Computed values

formula & symmetry & system & functional & remark & result & experimental value \\
\hline
ordered AlSb0.25As0.75 & P-43m & - & DFT-PBEsol & - & computed direct band gap 0.664 eV & - \\
Rb4Si2GeCS2 & Cm & ε_[100] = +2.4%, uniaxial & PBEsol+D3(BJ) & - & mean atomic volume 26 Å^3/atom & - \\
W2MoS6 & - & free-standing 2D crystal, isotropic in-plane strain of +1% & DFT-HSE06 & - & computed direct band gap 2.320 eV & - \\
Cs2Ge2Br3I3 & Cm & -3.6% biaxial strain in the (001) plane & GLLB-SC & - & computed bandgap 0.4 eV & - \\
2H-tungsten(IV) selenide & - & ε_[1-100] = +1%, uniaxial & GFN1-xTB (tight binding) & - & hole effective mass (harmonic mean over directions) 0.742 m₀; total energy per atom referenced to zero strain 1.028 meV/atom; uniaxial tensile stress (negative in compression) 1.725 GPa & WSe2 (2H (Bernal-stacked) bilayer, P63/mmc): hole mass 0.38 m_e (few layers, 2 layers, scanning SET compressibility) \\
CaPbTi2O6 & P4/mmm & - & SevenNet-l3i5 (machine-learned potential) & - & mean atomic volume 12 Å^3/atom & - \\
MnCoAs & P4/nmm & - & DFT-r2SCAN & doubtful: it includes the strain energy of another functional's geometry & E_form -0.2 eV atom⁻¹ & - \\
WReS2Se2 & P-6m2 & at p = 2 GPa & DFT (LDA) & - & computed bandgap 0.0 eV & - \\